1. TbCs3S3 (C2/m): r2SCAN volume 41.1 Å³/atom
2. strontium gallium tantalate (Sr2GaTaO6) (I4/m): HSE06 volume 12.2 Å³/atom; vs expt.: volume 12.27 Å³/atom (298 K, diffraction)
3. Ni3Ti3Si2B (P-62m): r2SCAN volume 12.1 Å³/atom
4. CoZr2H5 (I4cm): r2SCAN volume 8.4 Å³/atom; vs expt.: CoZr2H5 (P4/ncc): volume 8.40 Å³/atom (diffraction)
5. V2LiF6 (P312): r2SCAN+U volume 11.0 Å³/atom
6. SrPbI (P4/nmm): r2SCAN volume 36.2 Å³/atom
7. ZnBaSi2O6 (I4/m): PBE volume 14.1 Å³/atom
8. kieserite-type MgSeO4·H2O (C2/c): r2SCAN+rVV10 volume 10.5 Å³/atom
9. BaGe2 (P6/mmm): r2SCAN volume 28.3 Å³/atom; vs expt.: BaGe2 (I41/amd): volume 27.76 Å³/atom (diffraction)
10. Ni3LuSi2 (P6/mmm): r2SCAN volume 13.3 Å³/atom
11. TlHg3O2F3 (Cmc21): r2SCAN+rVV10 volume 16.4 Å³/atom
12. CdCaSi (P-62m): r2SCAN+rVV10 volume 22.0 Å³/atom
13. LaOSe (I4/mmm): PBE volume 22.6 Å³/atom
14. aluminum oxyhydroxide (AlO(OH)) (R3m), no spin: r2SCAN+rVV10 volume 7.8 Å³/atom; vs expt.: AlO(OH) (Pnma): volume 7.37 Å³/atom (diffraction)
15. BiSrO2Br (P4/mmm): r2SCAN+rVV10 volume 20.6 Å³/atom; vs expt.: BiSrO2Br (Cmcm): volume 20.88 Å³/atom (diffraction)
16. BaZn2Bi2 (I4/mmm), no spin: r2SCAN volume 29.4 Å³/atom